DFT-r2SCAN gives Cu2S5Sr2Th in C2/m, #12 (remark: without LO-TO splitting) a highest zone-center phonon of 341 cm-1.

DFT-PBEsol predicts that Ge7Si9 in P3m1 has a computed smallest direct gap of 0.458 eV.

DFT-r2SCAN gives Ti5WC3 in P3m1 (remark: doubtful) a density of states within about 0.2 eV of the Fermi level of 0.710 states/eV per atom.

DFT-r2SCAN predicts that Al3InS4Se2 in Cm, #8 has a density of 3.060 g/cm³, a mean distance to the nearest neighbour of 2.312 Å, a lattice constant a of 12.52 Å, a lattice constant b of 6.896 Å, a lattice constant c of 7.131 Å and a β of the conventional cell of 121.9 °.

r²SCAN+D3(BJ)-ATM+SOC gives OSSb in I4/mmm, #139 (-2% uniaxial strain parallel to [110]) a density of states within about 0.2 eV of the Fermi level of 0.054 states/eV per atom, an energy relative to the unstrained cell of 4.610 meV/atom and a uniaxial stress, positive in tension of -4.287 GPa.

vdW-DF3-opt1 predicts that Cd3ZnO4 in P-43m (+1% biaxial strain in the (110) plane) has a lowest optical phonon at the zone centre (negative if imaginary) of 70.16 cm⁻¹.

DFT-r2SCAN predicts that SrMgPd2Ga in I-4m2 has a density of states within about 0.2 eV of the Fermi level of 0.441 states/eV per atom, a Drude plasma energy (mean over directions) of 5.282 eV, a Drude plasma energy (in the basal plane) of 5.626 eV, a Drude plasma energy (along c) of 4.516 eV, a resistivity times mean free path, ρλ (mean over directions) of 13.60 10⁻¹⁶ Ω m² and a resistivity times mean free path, ρλ (in the basal plane) of 11.98 10⁻¹⁶ Ω m².

DFT-HSE06 predicts that Cu2Hf3Rh in P4/mmm, #123 has a computed band gap of 0.00 eV.

DFT-r2SCAN gives AsBr5K2 in C2, #5 a mean electronic relative permittivity of 2.894 and a long-wavelength refractive index (mean over directions) of 1.701.

SevenNet-0 (machine-learned potential) gives AuGaLaNi in R3m, #160 an elastic constant C44 of 26.80 GPa, a Poisson's ratio (Hill average) of 0.374, a longitudinal speed of sound in a polycrystal of 3.739 km/s, a transverse speed of sound in a polycrystal of 1.679 km/s and an elastic Debye temperature of 205.6 K.

HSEsol gives SSe7Sn3Ti in P3m1, #156 a computed band gap of 0.67 eV.

DFT-r2SCAN gives reidite (zirconium silicate) a static dielectric constant of 14.9. When ZrSiO4 (tetragonal, I41/amd) is measured, the static permittivity is 12.

DFT (LDA) predicts that cristobalite-type aluminum phosphate in I-4, #82 (under biaxial strain of -3% in the (001) plane) has a computed band gap of 5.79 eV. Experimentally, unstrained AlPO4 (phase not stated) has an optical gap of 8.1 eV.

DFT-r2SCAN gives Mg3V2O8 (magnesium orthovanadate) in Cmce, #64 (biaxially strained by +1% in the (001) plane, cell otherwise fixed) a lowest optical phonon at the zone centre (negative if imaginary) of 144.2 cm⁻¹, a mean electronic relative permittivity of 3.537 and a long-wavelength refractive index (mean over directions) of 1.881.

DFT-HSE06 predicts that BaBeGeO4 in Cm (on the lattice of BaBeSiO4) has a mean distance to the nearest neighbour of 1.758 Å and a mean distance from the Ge site to its 4 nearest neighbours of 1.730 Å.

MACE-MPA-0 (machine-learned potential) predicts that Al4NSb3 in I-42m, #121 (+3% uniaxial strain parallel to [110]) has a volume of 23.6 Å³/atom.

DFT-PBEsol gives As2Sr in P2_1/m, #11 a formation energy of -0.77 eV/atom.

PET-OMat-S (machine-learned potential) predicts that MgAg2Al2 in C2/m (remark: without LO-TO splitting) has a highest zone-center phonon of 338 cm-1.

r²SCAN+SOC gives Tl3VSe4 in I-43m a formation energy of -0.61 eV/atom.

DFT-PBEsol gives Br5CsMgRb2 in Immm, #71 (under biaxial strain of +0.75% in the (100) plane) an energy relative to the unstrained cell of 0.460 meV/atom and a mean in-plane stress, positive in tension of 0.267 GPa.

DFT-r2SCAN gives BiLuO3 in R3c, #161 (remark: without LO-TO splitting) a highest zone-center phonon of 633 cm-1.

GLLB-SC gives BaGeP2 in I-42d, #122 a computed smallest direct gap of 1.607 eV.

DFT-r2SCAN gives Ag3As2Cs3 in R-3m, #166 a lowest optical phonon at the zone centre (negative if imaginary) of 38.70 cm⁻¹, a mean electronic relative permittivity of 6.319 and a long-wavelength refractive index (mean over directions) of 2.514.

r²SCAN+D3(BJ) predicts that ε-InSe in P-6m2 (remark: without LO-TO splitting) has a highest zone-center phonon of 229 cm-1. When it is measured, the highest zone-centre phonon is 226 cm⁻¹ (Raman scattering).